According to PBEsol, Zn2CdMgS4 (#160) (ε_biax = +1.5% in the (0001) plane, all other strains zero) has an electron effective mass of 0.17 mₑ.

At the PBEsol+DMFT level, Fe5Co2Ni (I4/mmm) (-2% biaxial strain in the (001) plane) shows a largest long-lived d-shell local moment in the paramagnetic state of 2.280 μ_B and a maximum short-time (τ = 0) d-shell moment of 2.604 μ_B.

According to LDA, Ta3HfCN2 (#44) has a N(E) within ~0.2 eV of EF of 0.418 states/eV per atom.

According to MACE-MPA-0 (machine-learned potential), Nb5Si3 (I4/mcm) (at 8 GPa) has an average volume per atom of 15.6 Å3/atom. In experiments on Nb5Si3 (I4/mcm) at ambient pressure, the volume is 16.03 Å³/atom (diffraction).

According to HSE06, GeSi5 (#164) has a calculated minimum direct energy gap of 1.770 eV.

According to r2SCAN, Hf2Ni3CuGa2 (P3m1) (+1.5% uniaxial strain along [0001]) has a lattice parameter a of 4.056 angstrom, a unit cell dimension c of 8.076 angstrom, a mass per unit volume of 10.62 g/cm³, a mean nearest-neighbour (NN) spacing of 2.491 angstrom, a smallest first-neighbour distance of nickel of 2.402 angstrom and a longest Ni–X distance (X = first-shell neighbor) of 2.756 angstrom.

At the HISS level, NbTe2 (niobium(IV) telluride) (#187) (uniaxial strain ε = -2% along [1-100]) shows a calculated VBM–CBM gap of 0.00 eV. Experiment gives unstrained NbTe2 (C2/m) a band gap of 0 eV (a metal, no gap).

According to r2SCAN, ScRbS2 (#194) has an E_form of -2.03 eV/atom.